First-principles data

Cu3S2Tl (space group P-3m1, #164), keeping the KCu3S2 lattice by DSH => calculated band gap Eg 2.4 eV
gamma-gallium monoselenide by vdW-DF-C09 => atomic volume 24 Å^3/atom [lab value: GaSe (P63/mmc): volume 24.13 Å³/atom (diffraction)]
ordered NaGaTe0.5Se1.5 (space group C2, #5) by GGA-PBEsol (remark: without LO-TO splitting) => highest optical phonon frequency at Γ 249 cm^-1
Cd4PbSe5 (space group Imm2, #44) by PET-MAD-S 1.6 (machine-learned potential) => lowest q = 0 optical phonon frequency ν_opt (minus sign if imaginary) 16.63 cm^-1
ordered AgIn0.5Ga0.5O2 (space group P-3m1, #164) by GGA-PBEsol => bulk modulus K 137 GPa
CsInH4 (space group F-43m) by PET-OMAD-S (machine-learned potential) => lowest q = 0 optical phonon frequency ν_opt (minus sign if imaginary) -124.7 cm^-1
BrF2K3 (space group Immm, #71), +4.5% strain along the [100] axis, no transverse cell relaxation by DD-r2SCANH => calculated lowest direct bandgap 8.354 eV
CoFeNi2 (space group P4/mmm, #123) by MACE-MPA-0 (machine-learned potential) => elastic stiffness coefficient c44 128.5 GPa, νH 0.288, polycrystalline longitudinal elastic wave velocity vl 6.192 km/s, transverse elastic wave velocity in the polycrystal 3.376 km/s, elastic-constant Debye temperature TD 500.9 K
Na2CO3 (space group P63/mcm) by HSE06+BSE => binding energy of the first direct exciton 3.488 eV, RI at 589 nm (incl. excitons) 1.610 [lab value: Na2CO3 (phase not stated): refractive index 1.535 (at 589 nm, anisotropic crystal)]
TiVNi2Si4 (space group P4/mmm) by HSE => calculated band gap Eg 0.0 eV
Cu2La3 (space group Fmmm, #69) by HSE12s => atomic volume 28 Å^3/atom
Ru3Si (space group Fm-3m) by GGA-PBEsol => net magnetic moment μ 0.4 Bohr magnetons per atom